DFT results

ScZrCo4 (F-43m)
functional: HSE06 hybrid DFT
density of states within about 0.2 eV of the Fermi level: 0.736 states/eV per atom

TiRuNiZn (Pmmm)
functional: r2SCAN meta-GGA
electron-phonon coupling constant λ: 0.098
electrons' mean free path at 300 K: 23.15 nm

MoN2F4 (P-1), +1.6% uniaxial strain along [100]
functional: LDA+SOC
largest spin moment on one atom: 1.648 μB
largest orbital moment on one atom, in size: 0.177 μB

ordered AlAs0.4Sb0.6 (Imm2)
functional: B3PW91
theoretical smallest direct gap: 1.860 eV

TiAg2 (P6/mmm)
functional: r2SCAN meta-GGA
density of states within about 0.2 eV of the Fermi level: 0.806 states/eV per atom
mean Fermi velocity: 3.992 10⁵ m/s
energy relative to the P4/nmm structure: 142.1 meV/atom

Ta3N (P-6m2)
functional: r2SCAN+SOC
volume: 14.7 Å³ per atom

BaPd3Au2 (P6/mmm)
functional: WC
remark: doubtful: it includes the strain energy of another functional's geometry
energy of formation: -0.46 eV per atom

SrVF6 (R-3m), biaxial ε∥ = +1%, (11-20) plane
functional: HSE06 hybrid DFT
net moment: 0.12 μB per atom

ScInW2O8 (P-3m1)
functional: DFT (PBEsol)
elastic constant C33: 40.33 GPa
elastic constant C44: 12.71 GPa
Poisson's ratio (Hill average): 0.303
longitudinal speed of sound in a polycrystal: 3.512 km/s
transverse speed of sound in a polycrystal: 1.869 km/s
elastic Debye temperature: 238.1 K

TiNbPd4 (Pmmm)
functional: PET-OMAD-S (machine-learned potential)
bulk modulus: 190 GPa

InAl2BAs4 (Amm2)
functional: BEEF-vdW
volume: 22.7 Å³ per atom

ordered In0.2Al0.8P0.8Sb0.2 (R3m)
functional: GAM
mean electron mass: 0.42 electron masses

CdAl4P4Se (R3m)
functional: mBEEF
hole mass (harmonic mean over directions): 0.507 m_e

Hf3Se4Te2 (C2/m), -3% biaxial strain in the (100) plane
functional: optB88-vdW
theoretical band gap: 0.00 eV

AgBiF4 (I41/amd)
functional: CAM-B3LYP
remark: without LO-TO splitting
top optical phonon: 426 cm⁻¹

ordered Mg0.75Hg0.25S0.5Te0.5 (P3m1)
functional: PET-OMat-S (machine-learned potential)
remark: without LO-TO splitting
top optical phonon: 344 cm⁻¹

Cr3N2 (R-3m), -2.4% axial strain along [1-100] at fixed cross-section
functional: DFT (PBEsol)
remark: without LO-TO splitting
top optical phonon: 673 cm⁻¹

BiGa3Se6 (Pm)
functional: HSE06+D3(BJ)
theoretical band gap: 0.49 eV

2H-Ag, sheared by +6.75% between the [0001] and [11-20] axes
functional: HSE12s
theoretical band gap: 0.00 eV
lab value: unstrained Ag (Fm-3m): band gap 0 eV (a metal, no gap)

SiSe2 (I-42d), 1.5 GPa
functional: HSE06 hybrid DFT
theoretical band gap: 3.30 eV
lab value: SiSe2 (phase not stated) at ambient pressure: band gap 2.4 eV

KGdTe2 (R-3m)
functional: DFT (PBEsol)
net moment: 1.75 μB per atom

ordered Cs0.5Na0.5AgSe (P-3m1)
functional: MS-PBEl
volume: 28.2 Å³ per atom

Ag2SiS3 (Cc)
functional: DFT (PBEsol)
energy of formation: -0.38 eV per atom

SiGe3S4 (Cm)
functional: rVV10
bulk modulus: 29 GPa

ordered SnSe0.25Te0.75 (Pmmm)
functional: DFT (PBEsol)
energy of formation: -0.32 eV per atom

ordered PbS0.8Se0.2 (I4/mmm)
functional: BEEF-vdW
mean electron mass: 0.18 electron masses

Hf2WN3 (Immm), with the lattice vectors of Hf2CrN3
functional: DFT-LDA
density of states within about 0.2 eV of the Fermi level: 0.339 states/eV per atom

YGaTe2 (Amm2)
functional: r2SCAN meta-GGA
energy of formation: -1.13 eV per atom

InGaCdO4 (Imma), on the lattice of InGaZnO4
functional: r2SCAN meta-GGA
mean distance to the nearest neighbour: 1.998 Å
mean distance from the Cd site to its 4 nearest neighbours: 2.098 Å

BaTiN2 (I-42d), 10 GPa
functional: r2SCAN meta-GGA
lowest optical phonon at the zone centre (negative if imaginary): 86.70 cm⁻¹
mean electronic relative permittivity: 7.173
long-wavelength refractive index (mean over directions): 2.678
birefringence (extraordinary less ordinary index): -0.199

TaPd3 (Pmmn)
functional: PBEsol+SOC
density of states within about 0.2 eV of the Fermi level: 0.536 states/eV per atom

Ru5Ge (P-3m1)
functional: HSE06 hybrid DFT
lowest optical phonon at the zone centre (negative if imaginary): -151.1 cm⁻¹